CaNb2O6 (space group C2/m) / GW (G0W0 from r2SCAN) / calculated minimum direct band gap: 5.700 eV
Sn<sub>2</sub>Zn<sub>2</sub>Cu<sub>4</sub>Se<sub>7</sub>S (space group P1), at 4.5 GPa / r2SCAN-L (remark: doubtful: the gap is so narrow that the bands may be crossed or inverted) / calculated minimum direct band gap: 0.073 eV
chalcopyrite CuAlSe2 (space group I-42d) / HSE06 hybrid DFT / calculated minimum direct band gap: 2.282 eV; vs expt.: band gap = 2.61 eV (diffuse reflectance)
AgK<sub>2</sub>OI (space group P4/mmm) / HSE06 hybrid DFT / calculated minimum direct band gap: 3.464 eV
PbO (space group Pnma), -2% biaxial strain in the (100) plane / LAK / calculated minimum direct band gap: 2.399 eV; vs expt.: unstrained PbO (P4/nmm): smallest direct gap = 2.84 eV (300 K, optical absorption)
CaLi<sub>2</sub>Na<sub>2</sub>P<sub>2</sub> (space group R-3m), -2.4% uniaxial strain along [1-100], other dimensions held / HSE06 hybrid DFT / calculated minimum direct band gap: 2.029 eV
NbHfLuO<sub>6</sub> (space group P-31c) / DD-RSH-CAM / calculated minimum direct band gap: 6.438 eV
CdLaAsO (space group P4/nmm), on the lattice of LaZnAsO / r2SCAN meta-GGA / calculated minimum direct band gap: 1.610 eV
In4GaP4Sb (space group Imm2) / HSE06 hybrid DFT / calculated minimum direct band gap: 0.752 eV
InYGe<sub>2</sub>O<sub>7</sub> (space group C2), +2% biaxial strain in the (001) plane / vdW-DF-C09 / calculated minimum direct band gap: 2.711 eV
antiperovskite Sr<sub>3</sub>NSb (space group Pm-3m), -3% biaxial strain in the (001) plane, other dimensions held / HSE06 hybrid DFT / calculated minimum direct band gap: 0.743 eV; vs expt.: unstrained Sr3NSb (Pm-3m): band gap = 1.15 eV (powder, diffuse reflectance)
ScYRb<sub>2</sub>S<sub>4</sub> (space group P-3m1) / GW (G0W0 from r2SCAN) / calculated minimum direct band gap: 4.539 eV
Na₂ScSbS₄ (space group P2/m) / DD-r2SCANH / calculated minimum direct band gap: 2.560 eV
Pt<sub>2</sub>ZrS<sub>3</sub>Se<sub>3</sub> (space group P3m1) / HSE06+D3(BJ) (remark: doubtful: the gap is so narrow that the bands may be crossed or inverted) / calculated minimum direct band gap: 1.297 eV
ordered Sc<sub>0.75</sub>Al<sub>0.25</sub>N (space group Pm-3m), -0.75% uniaxial strain along [001] / HSE06 hybrid DFT / calculated minimum direct band gap: 1.417 eV / strain energy: 0.717 meV atom⁻¹ / uniaxial normal stress (compression negative): -2.814 GPa
Al<sub>2</sub>BP<sub>3</sub> (space group P3m1) / GW (G0W0 from HSE06) / calculated minimum direct band gap: 2.457 eV
Bi<sub>2</sub>ScNaO<sub>6</sub> (space group R3) / HSE06 hybrid DFT / calculated minimum direct band gap: 1.772 eV
GaKPH (space group P3m1) / HSE06 hybrid DFT / calculated minimum direct band gap: 2.792 eV
Al<sub>2</sub>GaBP<sub>4</sub> (space group P3m1) / optB88-vdW / calculated minimum direct band gap: 0.770 eV
La<sub>2</sub>O<sub>2</sub>Se (space group I4/mmm), -1% biaxial strain in the (001) plane / MS1 / calculated minimum direct band gap: 3.005 eV
AlIn<sub>2</sub>P<sub>2</sub>As (space group I-4m2), at 2 GPa / HSE06 hybrid DFT / calculated minimum direct band gap: 1.899 eV
CdB2GeO6 (space group R-3), on the lattice of MgB2GeO6 / B1WC / calculated minimum direct band gap: 6.429 eV
BiSbSTe<sub>2</sub> (space group Cm), +1% uniaxial strain along [010] / r2SCAN+D3(BJ) / calculated minimum direct band gap: 0.587 eV
Mg5ZnO6 (space group P4/mmm), +1% biaxial strain in the (001) plane / HSE06 hybrid DFT / calculated minimum direct band gap: 5.447 eV